Computed values

[HSE06] AsS3Sc [P2_1/m]: computed band gap Eg = 1.38 eV
[HSE06] 1T-S2Zr [P-3m1]: computed band gap Eg = 1.75 eV [experimental value: band gap 1.68 eV (1T octahedral layered)]
[HSE06] half-Heusler RhSnTa: computed band gap Eg = 1.62 eV
[r2SCAN+rVV10] BaMg2Sb2 [P-3m1]: computed band gap Eg = 1.16 eV
[HSE06] Ag3Nb7O19 [P6_3/m]: computed band gap Eg = 2.43 eV
[HSE06] NiP4Si3 [I-42m]: computed band gap Eg = 0.91 eV
[r2SCANh] HfO4Sn [P2/c]: computed band gap Eg = 5.13 eV
[HSE06+D3] InNaS2 [R-3m]: computed band gap Eg = 2.88 eV [experimental value: band gap 2.3 eV]
[HSE06] Rb2SeCl6 [Fm-3m]: computed band gap Eg = 3.22 eV
[DD-r2SCANH with spin-orbit coupling] 1T-HfS2 [P-3m1]: computed band gap Eg = 1.76 eV [experimental value: band gap 1.96 eV (indirect)]
[HSE06] kesterite Cu2S4SiZn: computed band gap Eg = 3.04 eV [experimental value: Cu2S4SiZn (orthorhombic, wurtzite-derived, Pmn21): band gap 3.04 eV]
[HSE06] LiSrAs [Pnma]: computed band gap Eg = 1.73 eV
[HSE06] SSb2Se2 [R-3m] (remark: without spin-orbit coupling): computed band gap Eg = 0.17 eV [experimental value: SSb2Se2 (alloy, Pnma): band gap 1.25 eV (nanostructure, optical absorption)]
[r2SCAN] AlF6KRb2 [Fm-3m]: computed band gap Eg = 7.62 eV
[DD-r2SCANH with spin-orbit coupling] HgMg2S3 [Fdd2]: computed band gap Eg = 3.44 eV
[r2SCAN] Cd5In2Te8 [I-4m2]: computed band gap Eg = 1.12 eV